First-principles data

| Compound | Space group | Case | measured | Theory | Remark | Result |
|---|---|---|---|---|---|---|
| In3GaTe4 | Cmcm | - | - | r²SCAN | - | lattice parameter a 12.26 angstrom; unit cell dimension b 7.011 angstrom; unit-cell parameter c 12.22 angstrom; mass density 5.847 g/cm³; nearest-neighbor distance averaged over all atoms 2.853 angstrom; Ga–neighbour distance averaged over the 4 closest atoms 2.660 angstrom |
| Li4Mg3Cd | R-3m | neutral Mg vacancy (8-fold site), 32-atom cell, from the pure elements | - | GGA-PBE | doubtful: it includes the strain energy of another functional's geometry | E_form 0.7 eV |
| Ta2VN3 | #189 | (10-11)-oriented surface, film 7.2 angstroms in thickness | - | DFT-LDA | - | electronic density of states near the Fermi level (within about 0.2 eV) 0.518 states/eV per atom |
| Ta3Ge4Si2 | #21 | - | - | PET-OMAD-S (machine-learned potential) | - | volume per atom 15 Å^3/atom |
| ordered AlP0.25As0.75 | #25 | neutral aluminum antisite on the phosphorus site, biaxially strained by -2.4% in the (001) plane, supercell of 32 atoms, pure-element chemical potentials | - | SevenNet-l3i5 (machine-learned potential) | - | E_form 3.4 eV |
| CdTe | - | (110)-oriented surface, film 9.1 angstroms in thickness | ionisation energy = 5.8 eV ((110) face) | GGA-PBEsol | - | valence band maximum below the vacuum level 5.3 eV |
| Ta3Nb2VN6 | #174 | - | - | PET-OMat-S (machine-learned potential) | - | volume per atom 11 Å^3/atom |
| TaMoN2 | - | (10-10) film, about 7 Å thick, with As for the outermost N | - | GGA-PBEsol | - | electronic density of states near the Fermi level (within about 0.2 eV) 0.578 states/eV per atom |
| Y3LuNi4Sb4 | #215 | - | - | PET-OMat-S (machine-learned potential) | - | formation energy per atom -0.9 eV atom⁻¹ |
| beta-HgS | #216 | (110)-oriented surface, film 4.2 angstroms in thickness | - | HSE | - | CBM depth below vacuum 4.0 eV |
| PtInAl | #216 | (110)-oriented surface, film 6.6 angstroms in thickness | - | GGA-PBE | doubtful | electronic density of states near the Fermi level (within about 0.2 eV) 0.566 states/eV per atom |
| Al8C3Si3 | P-1 | neutral Si vacancy (8-fold site), 28-atom cell | - | r²SCAN+rVV10 | - | electronic density of states near the Fermi level (within about 0.4 eV) 0.225 states/eV per atom |
| CuRu3 | #221 | (111)-oriented surface, film 8.6 angstroms in thickness | - | GGA-PBEsol | - | nearest-neighbor distance averaged over all atoms 2.560 angstrom; slab thickness between the outermost nuclei 6.550 angstrom; shortest interatomic distance 2.537 angstrom |
| Zr2AlAsTe2 | #115 | - | - | rev-vdW-DF2 | - | formation energy per atom -0.9 eV atom⁻¹ |
| Ga | - | (010) film, about 12 Å thick | - | GGA-PBE | - | lattice parameter a 4.587 angstrom; unit cell dimension b 4.604 angstrom; nearest-neighbor distance averaged over all atoms 2.648 angstrom; vertical distance between the top and bottom atoms 9.652 angstrom |
| KCu4S3 | P4/mmm | neutral K interstitial, 32-atom cell | - | GGA-PBEsol | doubtful | electronic density of states near the Fermi level (within about 0.4 eV) 0.336 states/eV per atom |